Computed values

* Al2InN3 (P3m1, no. 156), +3% uniaxial strain parallel to [0001]: DFT-LDA theoretical band gap 0.95 eV
* hexagonal ZnTe (P6_3mc, no. 186), -1.5% uniaxial strain parallel to [11-20]: GLLB-SC theoretical band gap 1.92 eV [experiment: ZnTe (P63mc): band gap = 2.3 eV (nanostructure, micro-photoluminescence of single nanowires at room temperature)]
* CaMg3Se4 (Cm): r²SCAN (remark: without LO-TO splitting) top zone-centre optical mode 303 1/cm
* TiLaN2 (R-3m, no. 166): AM05 theoretical band gap 0.00 eV